Computed values

crystal	symmetry	system	functional	result	expt.
Ge2 Hf1 O8 Sn1	Cmmm	-	r2SCAN	lattice parameter a 6.473 Å; unit-cell edge length b 6.583 Å; unit-cell parameter c 6.091 Å; ρ 7.299 g/cm³; nearest-neighbor distance averaged over all atoms 1.927 Å	-
Ir2AuZn3	P4/mmm	-	r2SCAN	lattice parameter a 3.092 Å; unit-cell parameter c 8.888 Å; ρ 15.19 g/cm³; nearest-neighbor distance averaged over all atoms 2.607 Å; average distance between Au and its 14 nearest neighbours 2.867 Å	-
Cd3 Se4 Te1 Zn2	Cm	at 2 GPa	HSE06	lattice parameter a 21.87 Å; unit-cell edge length b 4.223 Å; unit-cell parameter c 6.009 Å; ρ 5.670 g/cm³; nearest-neighbor distance averaged over all atoms 2.523 Å; min. Se–1NN distance 2.449 Å	-
cubic antiperovskite Ca3SiO	-	-	HSE06	lattice parameter a 4.702 Å; ρ 2.624 g/cm³; nearest-neighbor distance averaged over all atoms 2.546 Å; average distance between Si and its 12 nearest neighbours 3.325 Å	-
Cs2PbBrI3	Immm	-	r2SCAN	lattice parameter a 5.934 Å; unit-cell edge length b 6.259 Å; unit-cell parameter c 19.47 Å; ρ 4.287 g/cm³; nearest-neighbor distance averaged over all atoms 3.311 Å; min. Br–1NN distance 2.967 Å	-
Hf2Nb2Zn	I4/mmm	-	r2SCAN	lattice parameter a 3.353 Å; unit-cell parameter c 16.70 Å; ρ 10.76 g/cm³; nearest-neighbor distance averaged over all atoms 2.856 Å	-
Th2N2Se	P-3m1	-	r2SCAN	lattice parameter a 4.040 Å; unit-cell parameter c 7.194 Å; ρ 9.325 g/cm³; nearest-neighbor distance averaged over all atoms 2.527 Å; min. Th–1NN distance 2.369 Å; maximum distance from Th to its first-shell neighbors 2.398 Å	a = 4.029, c = 7.156 Å (Ce2O2S type, X-ray diffraction), density = 9.43 g/cm³ (Ce2O2S type, X-ray density, X-ray diffraction)
C3 Hf2 Nb1	P-3m1	-0.8% uniaxial strain along [0001]	r2SCAN	lattice parameter a 3.245 Å; unit-cell parameter c 7.881 Å; ρ 11.22 g/cm³; nearest-neighbor distance averaged over all atoms 2.280 Å; min. Nb–1NN distance 2.261 Å; maximum distance from Nb to its first-shell neighbors 2.261 Å	-
SrN6	Fddd	at 7.5 GPa	HSE06	lattice parameter a 5.934 Å; unit-cell edge length b 11.41 Å; unit-cell parameter c 10.84 Å; ρ 3.107 g/cm³; nearest-neighbor distance averaged over all atoms 1.357 Å; min. Sr–1NN distance 2.552 Å	SrN6 (Fddd) at ambient pressure: density = 2.73 g/cm³; SrN6 (Fddd): a = 6.12, b = 11.546, c = 11.826 Å (single crystal, single-crystal X-ray diffraction, on the paper's own axes)
Ba2MgH6	Fm-3m	-	r2SCAN	lattice parameter a 8.089 Å; ρ 3.828 g/cm³; nearest-neighbor distance averaged over all atoms 2.130 Å	-
Ge7 Sn1	Pmm2	-	r2SCAN	lattice parameter a 4.091 Å; unit-cell edge length b 8.194 Å; unit-cell parameter c 5.793 Å; ρ 5.362 g/cm³; nearest-neighbor distance averaged over all atoms 2.481 Å	-
MgCd3O4	Pmmm	-	r2SCAN	lattice parameter a 3.240 Å; unit-cell edge length b 4.631 Å; unit-cell parameter c 6.581 Å; ρ 7.157 g/cm³; nearest-neighbor distance averaged over all atoms 2.256 Å	-